Simulation summary

[HSE06+D3] CdSbP [I212121]: net spin moment = 0.00 Bohr magnetons per atom
[DFT (r2SCAN)] Cu₂ZrP₂ [P3̄m1]: bulk modulus = 138 GPa
[hybrid DFT (HSE06)] GdSeF [P4/nmm]: calculated band gap E_g = 1.82 eV
[DFT (r2SCAN)] Pd₅CaP₂ [Immm]: heat of formation = -0.72 eV per atom
[DD-RSH-CAM with spin-orbit coupling] thallium(I) orthoborate [P6₃/m]: calculated band gap E_g = 2.53 eV
[DFT (r2SCAN)] SnAg₂Te₂S [Cc]: shear elastic modulus = 12 GPa, E = 34 GPa
[HSE06, as a correction to r2SCAN+rVV10] (100)-oriented iron diboride surface [Pnma] (remark: about 0.8 eV less on a face of like energy): ionisation energy (IE) of the most stable crystal face calculated with HSE06 = 5.74 eV, HSE06 electron affinity = 4.57 eV
[hybrid DFT (HSE06)] Li5SbO5 [C2/m]: atomic volume = 9.6 Å³ per atom [experiment: volume = 9.64 Å³/atom (diffraction)]
[DFT (r2SCAN)] (101)-oriented NiYSi surface [Pnma], non-spin-polarized: surface energy per unit area = 1.14 J/m2
[DFT (r2SCAN)] Ta₂Mg₃O₈ [C2/c]: net spin moment = 0.00 Bohr magnetons per atom
[BEEF-vdW against the same mixture relaxed again] W₃V₃Si₂ [R32], compare: mixture: BEEF-vdW decomposition energy ΔE_d (compound minus competing-phase mixture) = 9 meV per atom
[DFT (r2SCAN)] PbHfB₂O₆ [R3̄]: shear elastic modulus = 50 GPa, E = 130 GPa
[DFT (r2SCAN)] cerium monosilicide [Pnma]: heat of formation = -0.74 eV per atom
[DFT (r2SCAN)] Lu2IrIn [Fm-3m]: net spin moment = 0.00 Bohr magnetons per atom
[DFT (r2SCAN)] Cd2Zn [Fm-3m]: volumetric mass density = 7.50 g/cm^3, formation energy ΔE_cp relative to the most competing phases = 64 meV per atom, cohesive energy E_c = 1.14 eV per atom, electronic density of states at the Fermi level N(E_F) = 0.34 per eV per atom
[hybrid DFT (HSE06)] BeCd₄Te₅ [I4̄]: calculated direct band gap = 1.98 eV, calculated band gap with SOC = 1.68 eV